O2-LiCoO2 (P63mc) by GW (G₀W₀@PBE) -> computed smallest direct gap 2.108 eV
calcium chloride (Fm3̄m, no. 225), +3% (001) biaxial strain, out-of-plane dimension fixed by AM05 -> static k value 14.6 [experiment: unstrained CaCl2 (deformed rutile, Pnnm): static permittivity = 10.5]
ZrSi₃O₈ (Immm, no. 71) by DFT (r2SCAN) -> directional harmonic mean hole mass ⟨1/m_h*⟩⁻¹ 1.607 m₀
zinc-blende ZnS (F-43m) by WC -> computed smallest direct gap 2.338 eV [experiment: band gap = 3.6 eV (β, 0 K)]
Hf₅Co₄Ni (P4/mmm, no. 123), (001) plane strained biaxially by +1% by DFT (PBEsol) -> average DOS within approximately ±0.2 eV of the Fermi level 0.972 states/eV per atom, maximum local spin moment 0.000 Bohr magnetons, ΔE vs. the undeformed cell 2.356 meV per atom, mean in-plane stress σ_∥ (positive = tensile) 2.752 GPa
cupric oxide (P4₂/mmc, no. 131), +1.5% [001] uniaxial strain by MS2 -> average DOS within approximately ±0.2 eV of the Fermi level 0.555 states/eV per atom, ⟨v_F⟩ 2.985 10⁵ m/s
B-tantalum pentoxide by SevenNet-0 (machine-learned potential) -> mean atomic volume 12.4 A^3/atom [experiment: Ta2O5 (Pmmm): volume = 12.73 Å³/atom (diffraction)]
MgCdCo₂O₄ (Pm, no. 6) by DFT (PBE) -> mean atomic volume 13.2 A^3/atom
LaIrSi3 (I4mm) by DFT (r2SCAN) -> cell length a 4.287 Å, length of lattice vector c 9.872 Å, calculated density 7.603 g/cc, mean distance to the closest neighbouring atom 2.541 Å, shortest center-to-vertex distance in the Ir coordination polyhedron 2.386 Å, longest center-to-vertex distance in the Ir coordination polyhedron 2.392 Å [experiment: a = 4.282, c = 9.838 Å (diffraction)]
AlGa₃N₂AsP (Cm, no. 8) by DFT (PBE) -> mean atomic volume 16.1 A^3/atom
niobium pentoxide (Cmmm, no. 65) by SevenNet-0 (machine-learned potential) -> formation enthalpy -2.55 eV atom⁻¹ [experiment: Nb2O5 (phase not stated): formation enthalpy = -1901 kJ/mol, or -2.815 eV/atom (298 K)]
InS (P-6m2), +1.5% biaxial strain in the (0001) plane by DFT (LDA) (remark: without LO-TO splitting) -> highest-frequency Γ mode without LO–TO splitting 290 1/cm [experiment: unstrained InS (Pnnm): highest zone-centre phonon = 317.6 cm⁻¹ (single crystal, 300 K, Raman scattering)]
InAgSi₂O₆ (I4̄2m, no. 121) by DFT (PBE) -> formation enthalpy -1.65 eV atom⁻¹
TaNb₂C₃ (P3̄m1, no. 164) by DFT (PBE) -> calculated density 9.931 g/cc, mean distance to the closest neighbouring atom 2.233 Å, cell length a 3.165 Å, length of lattice vector c 7.762 Å, mean distance d_avg of the 6 nearest atoms from the C site 2.239 Å
H₂TaNbO₆ (R3, no. 146) by DFT (PBE) (remark: without LO-TO splitting) -> highest-frequency Γ mode without LO–TO splitting 1264 1/cm
K2NiF4 (I4/mmm), +1.5% shear strain between [100] and [001] by SevenNet-0 (machine-learned potential) -> ΔE vs. the undeformed cell 0.172 meV per atom, shear stress 0.232 GPa
ordered Sn₀.₅Ge₀.₄Si₀.₁ (Cm, no. 8) by GFN1-xTB (tight binding) (remark: without LO-TO splitting) -> highest-frequency Γ mode without LO–TO splitting 347 1/cm
CuCrTiS₄ (Imma, no. 74), (100) plane strained biaxially by +1% by DFT (LDA) -> average DOS within approximately ±0.4 eV of the Fermi level 0.326 states/eV per atom, spin polarization around the Fermi energy 37.01 %, maximum local spin moment 3.086 Bohr magnetons
AlNbO4 (P-4m2) by DFT (PBE) -> formation enthalpy -2.65 eV atom⁻¹
thallium (P6₃/mmc, no. 194) by DFT (PBEsol) -> average DOS within approximately ±0.2 eV of the Fermi level 0.413 states/eV per atom, ⟨v_F⟩ 11.53 10⁵ m/s
ordered Mg₀.₄Zn₀.₆O (Imm2, no. 44), (001) plane strained biaxially by -0.75% by PET-OMAD-S (machine-learned potential) -> mean atomic volume 11.8 A^3/atom
Al₄Te₂SeS (P3m1, no. 156), in the Ga₄Te₂SeS lattice by HSE06@PBE -> computed smallest direct gap 1.553 eV
ordered Hf₀.₅Zr₀.₅O₂, atomically thin sheet, ΔL/L_0 = +2% along the in-plane direction orthogonal to a shortest lattice vector, other dimensions clamped by DFT (PBEsol) -> lowest zone-centre optic mode frequency (negative when imaginary) 75.47 1/cm
ordered Ga₀.₅Al₀.₅As (Cm, no. 8), (001) plane strained biaxially by +1% by DFT (PBEsol) -> electron effective mass 0.08 m₀